Calculated properties

We ran CHGNet 0.3.0 (machine-learned potential) on wurtzite SiC ((0001) plane strained biaxially by -1.5%) and found that its volume is 10.3 Å³/atom. In the lab, unstrained SiC (P63mc) shows a volume of 10.34 Å³/atom (diffraction).